Computed values

## Cs₃RbCaCr₃Br₆Cl₆ in R3̄
DFT-HSE06 results
calculated least direct gap: 2.38 eV

## CoSe in P3̄m1
r2SCAN+rVV10 results
calculated least direct gap: 0.44 eV

## ZnBeSiO4 in I212121
DFT-HSE06 results
calculated least direct gap: 6.06 eV
density: 4.12 g/cm³
energy above competing phases: 83 meV/atom

## Sr₃CaH₆F₂ in F4̄3m
HSEsol results
calculated least direct gap: 2.97 eV
calculated band gap with spin-orbit coupling: 2.97 eV
density: 3.15 g/cm³
energy above competing phases: 39 meV/atom

## BaAg4O3 in Pbcn
DFT-r2SCAN results
calculated least direct gap: 1.56 eV

## alpha-Al₄SiC₄
DFT-HSE06 results
calculated least direct gap: 2.23 eV
experimental value: smallest direct gap 3.2 eV (hexagonal wurtzite-type Al4SiC4, phase modulated spectroscopic ellipsometry)

## hexagonal CsMgCl₃
DFT-HSE06 results
calculated least direct gap: 6.66 eV
experimental value: band gap 8.5 eV

## Al2WO6 in P42/mnm
DFT-HSE06 results
calculated least direct gap: 3.05 eV

## LiBePO₂F₄ in Fdd2
r2SCAN0 results
calculated least direct gap: 9.39 eV
density: 1.85 g/cm³
energy above competing phases: 91 meV/atom

## MgTiO2 in R3m
DFT-HSE06 results
calculated least direct gap: 2.35 eV
density: 4.64 g/cm³
energy above competing phases: 115 meV/atom

## SrCdHf₂O₆ in P4₂/nmc
DFT-HSE06 results
calculated least direct gap: 4.79 eV
calculated band gap with spin-orbit coupling: 4.79 eV

## MnGeTeO₆ in P321
r2SCAN+U+rVV10 results
calculated least direct gap: 0.95 eV

## Ti₃O₂ in I4/mmm
r2SCAN+U results
calculated least direct gap: 0.81 eV

## MgTa₂N₄ in I4̄2d
B3LYP results
calculated least direct gap: 2.25 eV
calculated band gap with spin-orbit coupling: 2.19 eV
density: 8.39 g/cm³
energy above competing phases: 39 meV/atom

## La₂CuTiO₆ in I4̄m2
DFT-HSE06 results
calculated least direct gap: 1.89 eV
density: 6.16 g/cm³
energy above competing phases: 109 meV/atom

## Mn2Fe4O9 in C2/c
r2SCAN+U results
calculated least direct gap: 1.17 eV